Simulation summary

Crystal	Space group	System	Method	Remark	Result	expt.
MoRh8	I4/mmm	-3% biaxial strain in the (001) plane	GFN1-xTB (tight binding)	-	strain energy per atom 23.78 meV per atom; mean biaxial stress (tension positive) -9.009 GPa	-
rhombohedral H$_4$MnSb$_3$NS$_6$	R3, No. 146	lattice fixed to that of H$_4$MnAs$_3$NS$_6$	HISS	-	net spin moment 0.3 μB/atom	-
orthorhombic InLuSr$_2$Te$_4$	Imma, No. 74	ordered C2/m structure with 62% unlike-atom pairs	PBEsol	-	formation enthalpy -1.2 eV/atom	-
AgIn5	I4/mcm	at 1 GPa	r²SCAN	doubtful	D(E) averaged from about 0.4 eV below to about 0.4 eV above E$_F$ 0.345 states/eV per atom	-
monoclinic SiSSe	P2$_1$/c, No. 14	-1% uniaxial deformation along [001]	r²SCAN+D3(BJ)	-	photon energy at which the absorption coefficient reaches 10 μm⁻¹ 3.810 eV; reflectance R at λ = 589 nm 17.94 %; 589 nm refractive index 2.470; extinction coefficient k at 589 nm 0.000; 193 nm refractive index 2.500; extinction coefficient k at 193 nm 1.604	-
tetragonal GaAu$_2$Ti	P4/mmm, No. 123	-	r²SCAN	-	mass density 12.56 g/cm³; avg. NN distance r$_{NN}$ 2.815 angstrom; length of lattice vector a 3.065 angstrom; unit-cell edge length c 7.198 angstrom; mean distance between the gallium site and the 12 closest atoms 2.897 angstrom	-
Ti2CN	P-3m1	P-3m1 order with 33% unlike pairs	LDA	doubtful: it includes the strain energy of another functional's geometry	formation enthalpy -1.4 eV/atom	-
orthorhombic zinc metasilicate	Amm2, No. 38	-	HSE06	-	average electron effective mass 0.43 m_e	-
cubic TlPtMnTi	F$\bar{4}$3m, No. 216	-	rSCAN	doubtful	net spin moment 0.7 μB/atom	-
trigonal Zn$_2$CdTe$_3$	P3m1, No. 156	-	PBEsol	-	computed lowest direct bandgap 0.765 eV	-
orthorhombic Ni$_2$CoFe	Pmmm, No. 47	-	SevenNet-l3i5 (machine-learned potential)	-	G$_{VRH}$ 83.62 GPa; VRH Young's modulus 219.3 GPa; Poisson's ratio (Hill) 0.311; polycrystalline longitudinal sound velocity 5.907 km s⁻¹; S-wave velocity of the polycrystalline material 3.092 km s⁻¹; Debye temperature (elastic) 462.7 K	-
orthorhombic silver dicyanamide	Cmcm, No. 63	+2% uniaxial deformation along [001]	PBEsol	-	cell volume per atom 15 Å^3/atom	unstrained AgC2N3 (Pnma): volume 14.53 Å³/atom (diffraction)
C4H7I2NS2	Cc	-	DSH+SOC	-	computed lowest direct bandgap 4.115 eV	-
monoclinic ordered Hg$_{0.5}$Zn$_{0.5}$S$_{0.75}$Te$_{0.25}$	Cm, No. 8	-	SCAN	-	cell volume per atom 24 Å^3/atom	-
rhombohedral PoSe$_2$	R$\bar{3}$m, No. 166	+3% uniaxial deformation along [1$\bar{1}$00]	rev-vdW-DF2	-	cell volume per atom 30 Å^3/atom	-
hexagonal TlBiSeTe	P$\bar{6}$m2, No. 187	-	PBEsol	-	cell volume per atom 31 Å^3/atom	-